DFT results

Within vdW-DF3-opt2, monoclinic CaSi₂O₅ is found to have an E_f of -3.06 eV per atom. In experiments on CaSi2O5 (P-1), the formation enthalpy is -2483 kJ/mol (by high-temperature oxide melt calorimetry).
Within DFT-r2SCAN, cubic Li₂ZnGe (space group No. 216) is found to have a lattice parameter a of 6.096 Å. In experiments on it, a = 6.14 Å.
Within DFT-HSE06, LiH (space group Fm-3m) is found to have a calculated min. direct gap of 3.95 eV.
c-Zr₃N₄ (r²SCAN-relaxed geometry) was studied in PBE0, where its calculated band gap equals 2.26 eV. Experimentally, Zr3N4 (I-43d) has a band gap of 1.6 eV (cubic (c-Zr3N4)).
Within DFT-HSE06, orthorhombic perovskite TbFeO₃ (cell and ions relaxed in r2SCAN+U) (remark: on the structure from r²SCAN+U) is found to have a high-frequency dielectric constant of 5.00. Measurements on it find an electronic permittivity of 4.79 (orthorhombic perovskite, single crystal, along b, 300 K, infrared reflectivity fit).
cubic SrTiO3 (space group Pm-3m) was studied in AM05, where its atomic volume equals 11.8 A^3/atom. Measurements on SrTiO3 (Pm-3m) find a volume of 11.91 Å³/atom (diffraction).
Within DFT-r2SCAN, D022 TiAl3 (space group I4/mmm) is found to have a lattice parameter a of 3.826 Å and a lattice parameter c of 8.580 Å. Measurements on it find a = 3.848, c = 8.596 Å.
Within MS2, Fe3Si (space group Fm-3m) is found to have a m_spin(Fe) of 2.44 μB. Experimentally, Fe3Si (Fm-3m) has an ordered moment of 2.3 μB (DO3, for Fe, B site, neutron diffraction).
Within r²SCANh, triclinic Rb₂In₂(Te₄O₁₀)(TeO₃)₂ (space group No. 2) is found to have an atomic volume of 17.7 A^3/atom. Experimentally, Rb2In2(Te4O10)(TeO3)2 (P-1) has a volume of 17.27 Å³/atom (298 K, diffraction).
Within DFT-PBE, demicheleite-(I) (BiSI) (space group Pnma) (remark: it relaxed far from the starting structure) is found to have a lattice parameter a of 8.871 Å, a unit-cell parameter b of 4.200 Å and a lattice parameter c of 11.313 Å. As measured, it has a = 8.46, b = 4.14, c = 10.15 Å (diffraction, on the paper's own axes).
Within rVV10, CrCl3 (space group C2/m) is found to have an atomic volume of 22.2 A^3/atom. In the lab, CrCl3 (P3212) shows a volume of 22.60 Å³/atom (diffraction).
alpha-Li₃BO₃ was studied in PBE+D3, where its lattice parameter a equals 3.214 Å, its unit-cell parameter b equals 9.119 Å, its lattice parameter c equals 8.263 Å and its unit-cell angle β equals 100.85 deg.
orthorhombic CsCuZrS₃ (space group No. 63) (r²SCAN-relaxed geometry) was studied in HSE06 with spin-orbit coupling, where its calculated band gap equals 1.52 eV. In experiments on it, the band gap is 1.42 eV (diffuse reflectance).
cubic KF (space group No. 225) (r²SCAN-relaxed geometry) was studied in G0W0@r²SCAN, where its calculated min. direct gap equals 10.62 eV. When it is measured, the band gap is 10.7 eV (rocksalt).
Within rev-vdW-DF2, tetragonal zircon BiVO4 (space group I41/amd) is found to have an isotropic shear modulus of 35.4 GPa, an isotropic modulus of elasticity E of 96.6 GPa, a polycrystalline Poisson's ratio ν of 0.363, a c11 of 197 GPa, a c12 of 42.4 GPa and a c13 of 85.2 GPa.
Within HSEsol, hexagonal YCo₃B₂ (space group No. 191) is found to have an atomic volume of 10.6 A^3/atom. Experimentally, it has a volume of 11.18 Å³/atom (diffraction).